Computed values

[DFT (r2SCAN)] ZnO (P63mc): unit-cell parameter a = 3.222 Å, cell parameter along the c axis = 26.25 Å, calculated density = 5.727 g cm⁻³, ⟨dNN⟩ = 1.971 Å; vs experiment: ZnO (zincite, P63mc): density 5.606 g/cm³
[DFT (r2SCAN)] Sc2PBi (#194), at p = 1 GPa: unit-cell parameter a = 3.904 Å, cell parameter along the c axis = 13.55 Å, calculated density = 6.127 g cm⁻³, ⟨dNN⟩ = 2.746 Å, minimum first-shell distance around Bi = 2.990 Å, longest Bi bond length in the first coordination shell = 2.990 Å
[DFT-PBEsol] Sr2InTaO6 (#12): unit-cell parameter a = 9.901 Å, cell parameter along the b axis = 5.736 Å, cell parameter along the c axis = 5.777 Å, calculated density = 7.037 g cm⁻³, ⟨dNN⟩ = 2.102 Å, β (conventional cell) = 125.3 deg
[DFT (r2SCAN)] Rb2VCl3F (#71) (remark: not the ground state): unit-cell parameter a = 4.214 Å, cell parameter along the b axis = 5.062 Å, cell parameter along the c axis = 16.54 Å, calculated density = 3.269 g cm⁻³, ⟨dNN⟩ = 2.602 Å
[hybrid DFT (HSE06)] scheelite-type barium tungstate (#88): unit-cell parameter a = 5.655 Å, cell parameter along the c axis = 12.73 Å, calculated density = 6.283 g cm⁻³, ⟨dNN⟩ = 1.940 Å; vs experiment: a = 5.614, c = 12.715 Å (tetragonal), density 6.4 g/cm³ (tetragonal)
[DFT (r2SCAN)] ordered Ga0.5Al0.5N (#115), at p = 2.5 GPa: unit-cell parameter a = 3.128 Å, cell parameter along the c axis = 8.818 Å, calculated density = 4.801 g cm⁻³, ⟨dNN⟩ = 1.905 Å, minimum first-shell distance around N = 1.885 Å, longest N bond length in the first coordination shell = 1.942 Å
[hybrid DFT (HSE06)] Rb2Ra2O3 (#12): unit-cell parameter a = 13.63 Å, cell parameter along the b axis = 4.044 Å, cell parameter along the c axis = 7.100 Å, calculated density = 5.831 g cm⁻³, ⟨dNN⟩ = 2.684 Å, β (conventional cell) = 102.5 deg
[DFT (r2SCAN)] ordered In0.25Al0.75As (#160): unit-cell parameter a = 4.088 Å, cell parameter along the c axis = 40.13 Å, calculated density = 4.250 g cm⁻³, ⟨dNN⟩ = 2.473 Å
[DFT (r2SCAN)] SrCaAsI (#160): unit-cell parameter a = 4.502 Å, cell parameter along the c axis = 23.00 Å, calculated density = 4.066 g cm⁻³, ⟨dNN⟩ = 3.103 Å
[DFT (r2SCAN)] Ba2SrO3 (#63), at p = 1.5 GPa: unit-cell parameter a = 11.14 Å, cell parameter along the b axis = 6.353 Å, cell parameter along the c axis = 6.430 Å, calculated density = 5.987 g cm⁻³, ⟨dNN⟩ = 2.614 Å, minimum first-shell distance around O = 2.566 Å
[hybrid DFT (HSE06)] SrCaAgSb (#216): unit-cell parameter a = 7.779 Å, calculated density = 5.042 g cm⁻³, ⟨dNN⟩ = 3.368 Å
[DFT (r2SCAN)] YAuLi (#8): unit-cell parameter a = 8.870 Å, cell parameter along the b axis = 7.243 Å, cell parameter along the c axis = 4.439 Å, calculated density = 7.875 g cm⁻³, ⟨dNN⟩ = 2.746 Å, average distance between Y and its 12 nearest neighbours = 3.172 Å
[r²SCAN+rVV10] TiZrTaSe6 (#156), (0001)-plane biaxial strain: +0.75%: unit-cell parameter a = 3.636 Å, cell parameter along the c axis = 18.41 Å, calculated density = 6.251 g cm⁻³, ⟨dNN⟩ = 2.618 Å, minimum first-shell distance around Se = 2.569 Å, longest Se bond length in the first coordination shell = 2.664 Å
[DFT (r2SCAN)] MoTiSiGe3 (C2): unit-cell parameter a = 4.842 Å, cell parameter along the b axis = 8.616 Å, cell parameter along the c axis = 4.958 Å, calculated density = 7.171 g cm⁻³, ⟨dNN⟩ = 2.561 Å, β (conventional cell) = 119.2 deg
[DFT (r2SCAN)] InAlPSb (#25), at p = 1.5 GPa: unit-cell parameter a = 4.179 Å, cell parameter along the b axis = 4.254 Å, cell parameter along the c axis = 5.993 Å, calculated density = 4.591 g cm⁻³, ⟨dNN⟩ = 2.510 Å, minimum first-shell distance around Sb = 2.621 Å
[DFT (r2SCAN)] WNbC2 (#25): unit-cell parameter a = 2.852 Å, cell parameter along the b axis = 2.977 Å, cell parameter along the c axis = 5.170 Å, calculated density = 11.38 g cm⁻³, ⟨dNN⟩ = 2.209 Å
[DFT-PBEsol] Ag3BiSe4 (#12): unit-cell parameter a = 10.95 Å, cell parameter along the b axis = 7.879 Å, cell parameter along the c axis = 4.119 Å, calculated density = 7.933 g cm⁻³, ⟨dNN⟩ = 2.659 Å, β (conventional cell) = 90.49 deg
[DFT (r2SCAN)] TiPtAu (#129): unit-cell parameter a = 3.372 Å, cell parameter along the c axis = 8.538 Å, calculated density = 15.05 g cm⁻³, ⟨dNN⟩ = 2.695 Å
[DFT (r2SCAN)] ordered YHg0.75Zn0.25 (#123), at p = 8 GPa: unit-cell parameter a = 3.546 Å, cell parameter along the c axis = 14.32 Å, calculated density = 9.427 g cm⁻³, ⟨dNN⟩ = 3.066 Å, avg. 1NN shell distance (Y site) = 3.095 Å
[DFT (r2SCAN)] PbSnSSe (#160): unit-cell parameter a = 4.235 Å, cell parameter along the c axis = 21.04 Å, calculated density = 6.661 g cm⁻³, ⟨dNN⟩ = 2.906 Å
[DFT (r2SCAN)] In2AlP2As (#156): unit-cell parameter a = 4.122 Å, cell parameter along the c axis = 10.08 Å, calculated density = 4.403 g cm⁻³, ⟨dNN⟩ = 2.472 Å, minimum first-shell distance around Al = 2.357 Å, longest Al bond length in the first coordination shell = 2.499 Å
[DFT (r2SCAN)] TaNbSi3C5 (P3m1), at 3 GPa: unit-cell parameter a = 3.171 Å, cell parameter along the c axis = 13.50 Å, calculated density = 5.906 g cm⁻³, ⟨dNN⟩ = 1.931 Å, minimum first-shell distance around Ta = 2.018 Å, longest Ta bond length in the first coordination shell = 2.139 Å
[DFT (r2SCAN)] Sr2GeO4 (P21/m), at 2 GPa: unit-cell parameter a = 5.671 Å, cell parameter along the b axis = 5.756 Å, cell parameter along the c axis = 6.934 Å, calculated density = 4.858 g cm⁻³, ⟨dNN⟩ = 1.957 Å, minimum first-shell distance around O = 1.750 Å
[DFT (r2SCAN)] Ti3Cu2 (#139), at p = 2 GPa: unit-cell parameter a = 3.065 Å, cell parameter along the c axis = 15.46 Å, calculated density = 6.192 g cm⁻³, ⟨dNN⟩ = 2.610 Å, minimum first-shell distance around Cu = 2.517 Å, longest Cu bond length in the first coordination shell = 3.223 Å
[DFT (r2SCAN)] InGaAlN3 (P3m1), +1% uniaxial strain along [0001]: unit-cell parameter a = 3.257 Å, cell parameter along the c axis = 8.163 Å, calculated density = 5.616 g cm⁻³, ⟨dNN⟩ = 1.948 Å, minimum first-shell distance around In = 2.090 Å, longest In bond length in the first coordination shell = 2.200 Å
[DFT (r2SCAN)] InGaAl2N4 (#160): unit-cell parameter a = 3.216 Å, cell parameter along the c axis = 31.86 Å, calculated density = 5.142 g cm⁻³, ⟨dNN⟩ = 1.923 Å
[DFT (r2SCAN)] InGa4P2As3 (#119): unit-cell parameter a = 4.005 Å, cell parameter along the c axis = 28.43 Å, calculated density = 4.955 g cm⁻³, ⟨dNN⟩ = 2.435 Å
[DFT (r2SCAN)] ordered W0.75Mo0.25 (#225): unit-cell parameter a = 6.328 Å, calculated density = 16.97 g cm⁻³, ⟨dNN⟩ = 2.740 Å
[DFT-PBEsol] MgMoIr2 (#123): unit-cell parameter a = 2.839 Å, cell parameter along the c axis = 7.320 Å, calculated density = 14.20 g cm⁻³, ⟨dNN⟩ = 2.697 Å
[DFT (r2SCAN)] ordered HgSe0.75S0.25 (#38): unit-cell parameter a = 4.339 Å, cell parameter along the b axis = 10.63 Å, cell parameter along the c axis = 10.45 Å, calculated density = 7.378 g cm⁻³, ⟨dNN⟩ = 2.605 Å, minimum first-shell distance around S = 2.542 Å
[DFT (r2SCAN)] CrB-type niobium monoboride (#63), (010)-plane biaxial strain: +1.5%: unit-cell parameter a = 3.348 Å, cell parameter along the b axis = 8.687 Å, cell parameter along the c axis = 3.214 Å, calculated density = 7.370 g cm⁻³, ⟨dNN⟩ = 2.173 Å, minimum first-shell distance around Nb = 2.437 Å; vs experiment: NbB (Cmcm): a = 3.296, b = 8.722, c = 3.165 Å (polycrystal, 295 K, powder X-ray diffraction, on the paper's own axes); unstrained NbB (δ, orthorhombic, Cmcm): density 7.57 g/cm³ (theoretical density from lattice)
[DFT (r2SCAN)] Pt5Zn (#12): unit-cell parameter a = 12.12 Å, cell parameter along the b axis = 2.773 Å, cell parameter along the c axis = 5.507 Å, calculated density = 19.23 g cm⁻³, ⟨dNN⟩ = 2.707 Å, β (conventional cell) = 103.9 deg